Calculated properties

Calculations on BiRuCa2O6 [Fm-3m, no. 225] with HSE06 yield a ρ of 5.666 g/cm3, an average nearest-neighbor distance of 2.154 Å, a lattice parameter along the a axis of 8.291 Å and an average nearest-neighbor distance at the 12-coordinate Ca site of 2.935 Å.

Calculations on Sn3Cd2ZnV [C2/m, no. 12] with SevenNet-l3i5 (machine-learned potential) (remark: not the ground state; doubtful: it relaxed to a cell whose proportions differ from the given one's by over 8%) yield a bulk modulus K of 50 GPa.

With PBEsol, we obtain for Ru3PdCo12 [P-6m2, no. 187] a N(E) within ~0.4 eV of EF of 1.169 states/eV per atom, a spin polarization P close to the Fermi level of -15.48 % and a maximum local spin moment of 1.620 Bohr magnetons.

With OFR2, we obtain for Pt2V2Se5Te3 [P3m1, no. 156] (remark: doubtful: it includes the strain energy of another functional's geometry) a ΔEf of -0.4 eV atom⁻¹.

With HSE06, we obtain for Mg3MnO4 [Cmmm] (on the lattice of Mg3CuO4) a magnetization M of 0.6 Bohr magnetons per atom.

Calculations on CmCl3 [P6_3/m, no. 176] (applied [11-20]–[1-100] shear of +1.2%) with HSE06 yield a computed energy gap of 5.4 eV.

Calculations on WMn2Zn [P4/mmm] with HSE12 yield a N(E) within ~0.2 eV of EF of 0.282 states/eV per atom, a spin polarization P close to the Fermi level of 21.14 % and a maximum local spin moment of 4.058 Bohr magnetons.

Calculations on Sn2Cu3Pd4 [C2/m, no. 12] with HISS yield a computed energy gap of 0.0 eV.

With PET-OMat-S (machine-learned potential), we obtain for Nb3Si2 [P4/mbm, no. 127] a volume per atom of 16 Å³ per atom.

Calculations on BeO [P42/mnm] (+2% biaxial strain in the (100) plane) with PBEsol yield a computed smallest direct gap of 6.788 eV. Experimentally, unstrained BeO (wurtzite, P63mc) has a band gap of 10.6 eV.

With SevenNet-l3i5 (machine-learned potential), we obtain for alpha-Ta2C [P-3m1] a wavenumber of the lowest-lying optical phonon at the Brillouin zone centre (negative if imaginary) of 123.3 cm-1.

With HSE12s, we obtain for GaAlK2Se4 [C2, no. 5] (100% unlike-species pairs, C2 ordering) a computed energy gap of 3.6 eV.

Calculations on SnSc2CdO6 [R3, no. 146] (-1% axial strain in the [0001] direction) with r2SCANh yield a computed energy gap of 4.1 eV.

Calculations on BaMgNi5P2 [P4/mmm] with r2SCAN yield a lattice parameter along the a axis of 3.960 Å, a cell parameter along the c axis of 8.886 Å, a ρ of 6.163 g/cm3, an average nearest-neighbor distance of 2.380 Å, a minimum first-shell distance around Ba of 3.423 Å and a first-shell Ba bond distance (max.) of 3.460 Å.

With r2SCAN, we obtain for Co8W2MoTa [P3m1, no. 156] a ρ of 13.03 g/cm3, an average nearest-neighbor distance of 2.437 Å, a lattice parameter along the a axis of 4.648 Å, a cell parameter along the c axis of 7.604 Å and an average nearest-neighbor distance at the 16-coordinate Mo site of 2.746 Å.

Calculations on BeSe2 [Pnnm] (at 6 GPa) with HSE06 yield a volume per atom of 16 Å³ per atom.

Calculations on C6H4Br2S [P2_1/c, no. 14] (under 1 GPa pressure) with r2SCAN+D3(BJ) yield a directionally averaged hole effective mass (harmonic mean) of 2.042 mₑ.

With MACE-MPA-0 (machine-learned potential), we obtain for Al4Ni2CuPt [Amm2, no. 38] (remark: doubtful: it relaxed to a cell whose proportions differ from the given one's by over 8%) a ΔEf of -0.6 eV atom⁻¹.

Calculations on Pd3GeSe5 [R3, no. 146] with r2SCAN-L yield a N(E) within ~0.2 eV of EF of 0.406 states/eV per atom.

Calculations on Zr2HfS3Se3 [R3, no. 146] with r2SCAN yield a directionally averaged hole effective mass (harmonic mean) of 0.351 mₑ.

With r2SCAN, we obtain for MgCa3B16 [Pm, no. 6] (remark: doubtful: it includes the strain energy of another functional's geometry) a ΔEf of -0.3 eV atom⁻¹.

With evGW@r2SCAN, we obtain for KTlO [C2/m] (+1.6% uniaxial strain along [100]) a computed energy gap of 2.5 eV.

Calculations on AgPtF6 [R-3, no. 148] (under 8 GPa pressure) with LDA yield a N(E) within ~0.2 eV of EF of 0.799 states/eV per atom.

Calculations on CuGaSnSe4 [I-4] (-1% biaxial strain in the (001) plane) with HSE06 yield a computed smallest direct gap of 1.566 eV, an E(ε) − E(0) of 0.958 meV per atom and a mean in-plane normal stress in the tension-positive convention of -0.526 GPa.

With SOGGA, we obtain for Nb2Hf2Ge3 [C2/m, no. 12] a N(E) within ~0.2 eV of EF of 0.394 states/eV per atom.

Calculations on SnNb3C [Cmcm, no. 63] (+3% biaxial strain parallel to (100), zero out-of-plane strain) with PET-OMat-S (machine-learned potential) yield an E(ε) − E(0) of 32.06 meV per atom and a mean in-plane normal stress in the tension-positive convention of 9.348 GPa.

With PET-OMat-S (machine-learned potential), we obtain for CoNi [Pm-3m] a total-energy difference E − E_P4/nmm of 157.4 meV per atom.

With GW (G0W0@r2SCAN), we obtain for C2H10N2OTe3W [P21/c] a computed smallest direct gap of 2.726 eV.

Calculations on WHfS4 [C2/m, no. 12] (cell parameters taken from HfTiS4) with BEEF-vdW yield a N(E) within ~0.2 eV of EF of 0.645 states/eV per atom.

With LDA, we obtain for Ir3PuB2 [P6/mmm, no. 191] a computed energy gap of 0.0 eV.

Calculations on 4H-ZnS (biaxially strained by -0.5% in the (11-20) plane) with DD-PBE0 yield a computed energy gap of 3.3 eV. Experiment gives unstrained ZnS (4H, P63mc) a band gap of 3.85 eV.

Calculations on GaHg2AgSe2S2 [P1, no. 1] with r2SCAN yield a ρ of 6.542 g/cm3, an average nearest-neighbor distance of 2.428 Å, a lattice parameter along the a axis of 7.081 Å, a unit-cell parameter b of 7.123 Å, a cell parameter along the c axis of 8.429 Å and an average nearest-neighbor distance at the 4-coordinate Ga site of 2.358 Å.